DFT results

1. Rb2K2Zn2SiGe in No. 8, Cm chemical order, 50% hetero-pairs: GGA-PBEsol volume 31.7 Å³/atom
2. B20 CoSi in P213, +1.5% biaxial strain in the (110) plane: GGA-PBEsol volume 10.7 Å³/atom
3. Pd3Au2Sn3 in No. 166: SOGGA11 volume 19.3 Å³/atom
4. 1T-phase tungsten diselenide: rev-vdW-DF2 volume 20.5 Å³/atom [experimental value: WSe2 (P63/mmc): volume 20.15 Å³/atom (diffraction)]
5. CuInI4 in No. 12, 4 GPa: rev-vdW-DF2 volume 29.3 Å³/atom
6. Y2CoPdC in P4/mmm, +2% biaxial strain in the (001) plane: SevenNet-0 (machine-learned potential) volume 18.5 Å³/atom
7. KYIn2Cl6 in No. 146: MACE-MPA-0 (machine-learned potential) volume 35.2 Å³/atom
8. BaMgIn3 in No. 119, -1.5% [100] uniaxial strain: SevenNet-0 (machine-learned potential) volume 30.5 Å³/atom
9. Cu4AlGa2BS8 in No. 5, -0.5% (001) biaxial strain: MACE-MPA-0 (machine-learned potential) volume 17.6 Å³/atom
10. ZnHgSeTe in No. 25: PET-OMat-S (machine-learned potential) volume 30.0 Å³/atom
11. IrNiCuAl in No. 47: r²SCAN volume 12.4 Å³/atom
12. cubic perovskite strontium metasilicate: PET-OMAD-S (machine-learned potential) volume 9.7 Å³/atom [experimental value: SrSiO3 (C2/c): volume 14.87 Å³/atom (293 K, diffraction)]
13. Sn7S6Se in No. 148: r²SCAN volume 24.9 Å³/atom
14. SrSiS3 in No. 221: HSE volume 19.9 Å³/atom
15. V2CSb in No. 194, +1.5% (0001) biaxial strain: r²SCAN+D3(BJ)-ATM volume 13.6 Å³/atom
16. GaS (gallium(II) sulfide) in No. 139: GGA-PBEsol volume 17.4 Å³/atom [experimental value: GaS (P63/mmc): volume 21.57 Å³/atom (diffraction)]
17. chalcopyrite zinc germanium arsenide, +1% (100) biaxial strain: GGA-PBEsol volume 22.6 Å³/atom [experimental value: unstrained ZnGeAs2 (I-42d): volume 22.40 Å³/atom (diffraction)]
18. C4H10N4O2 in P-1, at 1 GPa: r²SCAN+rVV10 volume 7.6 Å³/atom [experimental value: C4H10N4O2 (P-1) at ambient pressure: volume 8.77 Å³/atom (295 K, diffraction)]
19. Ag2NiAl3 in No. 156: GGA-PBEsol volume 15.1 Å³/atom
20. Ag3AsS4 (silver thioarsenate) in No. 31, +2% (100) biaxial strain: HSE volume 23.4 Å³/atom [experimental value: unstrained Ag3AsS4 (Pmn21): volume 22.33 Å³/atom (diffraction)]
21. InGaAl4N2P4 in No. 8: r²SCAN volume 17.5 Å³/atom
22. EuAg2Si2 in No. 139, -1.6% (110) biaxial strain: PET-OMat-S (machine-learned potential) volume 19.4 Å³/atom [experimental value: unstrained EuAg2Si2 (I4/mmm): volume 19.37 Å³/atom (diffraction)]
23. SrInAlSe4 in P4/nbm: r²SCAN volume 29.0 Å³/atom
24. Fe3Ni in No. 71, 8 GPa: PET-OMat-S (machine-learned potential) (remark: doubtful: it relaxed to a cell whose proportions differ from the given one's by over 8%) volume 10.2 Å³/atom